Calculated properties

| compound | space group | case | theory | remark | result | expt. |
|---|---|---|---|---|---|---|
| LaTiO3 | P63/mmc, hexagonal | - | MS-PBEl | doubtful: it includes the strain energy of another functional's geometry | formation energy per atom -3.05 eV atom⁻¹ | - |
| MoRu4Co3 | Cmm2, orthorhombic | at 4.5 GPa | r²SCAN | - | magnetization M 0.47 μB per atom | - |
| Pb5HgS6 | C2/m, monoclinic | +0.8% biaxial strain in the (001) plane | HSE06 | - | mean atomic volume 25.9 Å³/atom | - |
| Cu2InAlS2Se2 | P1, triclinic | at 1.5 GPa | HSE06 | - | lattice parameter a 5.551 Å; cell length b 5.554 Å; c lattice constant 6.755 Å; density ρ 4.794 g cm⁻³; mean NN distance 2.332 Å; minimum distance from Al to its nearest neighbors 2.262 Å | - |
| Ba3Pd2Zn2 | Immm | - | PBEsol | - | electronic density of states near the Fermi level (within about 0.2 eV) 0.584 states/eV per atom | - |
| V2TaC2 | C2/c, monoclinic | - | PET-OMat-S (machine-learned potential) | - | shear modulus (VRH average) 124.9 GPa; E_VRH 317.9 GPa; VRH Poisson's ratio 0.272; isotropic aggregate VP 6.655 km/s; aggregate shear-wave velocity VS 3.722 km/s; Debye temperature (elastic) 549.6 K | - |
| UMn2Sn2 | I4/mmm, tetragonal | - | r²SCAN | not the ground state; doubtful | mean atomic volume 22.7 Å³/atom | - |
| WNi8 | I4/mmm, tetragonal | +1.2% uniaxial strain along [100] | optB88-vdW | - | electronic density of states near the Fermi level (within about 0.2 eV) 1.186 states/eV per atom | - |
| InAlCl6 | C2 | - | EV93 | - | average high-frequency dielectric constant 2.930; absorption edge at α = 10 μm⁻¹ 4.670 eV; reflectivity at 589 nm 9.036 %; RI at 589 nm 1.860; extinction coefficient κ (λ = 589 nm) 0.000; RI at 193 nm 2.259 | - |
| CaMn2P2 | I4/mmm, tetragonal | no spin | r²SCAN | - | calculated E_gap 0.00 eV | - |
| MgAlInHfO6 | R3, rhombohedral | - | MACE-MPA-0 (machine-learned potential) | - | elastic stiffness coefficient c44 69.30 GPa; VRH Poisson's ratio 0.296; isotropic aggregate VP 6.508 km/s; aggregate shear-wave velocity VS 3.501 km/s; Debye temperature (elastic) 518.1 K | - |
| MgCd3Se3Te | P3m1, trigonal | - | r²SCAN | - | average electron effective mass 0.12 mₑ | - |
| Ti2Pt3Ni3 | Pmmm | - | LDA | doubtful: it includes the strain energy of another functional's geometry | formation energy per atom -0.73 eV atom⁻¹ | - |
| Pb3O4 | Pbam | at 6 GPa | HSE06 | - | calculated minimum vertical band gap 2.014 eV; hole eff. mass (directional harmonic avg.) 0.347 mₑ | - |
| 1T-NbSe2 | - | - | optB88-vdW | - | mean atomic volume 22.6 Å³/atom | NbSe2 (P-6m2): volume 21.56 Å³/atom (diffraction) |
| Mg3LaZr2 | P4/mmm, tetragonal | - | PBEsol | - | shear modulus (VRH average) 25.89 GPa; E_VRH 67.17 GPa; elastic stiffness coefficient c11 69.66 GPa; elastic stiffness coefficient c12 47.11 GPa; elastic stiffness coefficient c13 46.50 GPa; elastic stiffness coefficient c33 78.10 GPa | - |
| Ag8Pd | P-3m1, trigonal | - | HSE06 | - | electronic density of states near the Fermi level (within about 0.2 eV) 0.233 states/eV per atom | - |
| BiAlF6 | R-3, rhombohedral | - | SevenNet-0 (machine-learned potential) | - | shear modulus (VRH average) 19.61 GPa; E_VRH 44.39 GPa; elastic stiffness coefficient c11 43.14 GPa; elastic stiffness coefficient c12 -6.77 GPa; elastic stiffness coefficient c13 18.00 GPa; elastic stiffness coefficient c33 53.34 GPa | - |
| Sn2HfO4 | P42/mbc, tetragonal | - | B3LYP | - | calculated E_gap 3.44 eV | - |
| C14H20MnN2O10 | P-1, triclinic | - | r²SCAN | doubtful: it includes the strain energy of another functional's geometry | formation energy per atom -0.62 eV atom⁻¹ | - |
| TeAsBr | C2/m, monoclinic | on the lattice of TeAsI | r2SCAN+D3(BJ) | - | hole eff. mass (directional harmonic avg.) 0.954 mₑ | - |
| ordered PbS0.25Se0.75 | R-3m, rhombohedral | - | r²SCAN | - | shear modulus (VRH average) 30.08 GPa; E_VRH 75.93 GPa; elastic stiffness coefficient c11 91.27 GPa; elastic stiffness coefficient c12 27.93 GPa; elastic stiffness coefficient c13 40.67 GPa | - |
| Ti3CrCN | Amm2, orthorhombic | - | MACE-MPA-0 (machine-learned potential) | - | minimum optical phonon frequency ω_min at the Γ point (imaginary modes negative) -40.96 cm^-1 | - |
| Sc4TiSe3 | Cmmm, orthorhombic | - | LDA | not the ground state | magnetization M 0.38 μB per atom | - |
| Ru2Sn3Pb | Fmm2, orthorhombic | - | HSE06 | - | Debye temperature (elastic) 304.9 K | - |
| Cs3RbRhO4 | Cm, monoclinic | +5.4% shear strain between [010] and [100] | mBEEF | - | maximum spin magnetic moment on a single atom 1.622 Bohr magnetons | - |
| brannerite-type ZnV2O6 | C2/m, monoclinic | +3% biaxial strain in the (010) plane, other dimensions held | GLLB-SC | - | calculated E_gap 3.76 eV | unstrained ZnV2O6 (C2/m): band gap 2.09 eV (powder, diffuse reflectance) |
| Co2N | Pbcn, orthorhombic | - | r2SCAN+rVV10 | - | calculated E_gap 0.00 eV | - |
| Ti2InAl | P4/mmm | +1.6% biaxial strain in the (100) plane | HSE06 | - | calculated E_gap 0.00 eV | - |
| Ca2Ag2ZrSe4S | Cm, monoclinic | - | HSE06 | - | calculated minimum vertical band gap 1.265 eV | - |
| MnCo4Al5 | P4/mmm, tetragonal | +1.5% uniaxial strain along [100], other dimensions held | PBEsol | - | magnetization M 0.17 μB per atom | - |
| HfV3SiC2 | Cmcm, orthorhombic | - | MACE-MPA-0 (machine-learned potential) | without LO-TO splitting | highest optical phonon frequency at Γ 558 cm^-1 | - |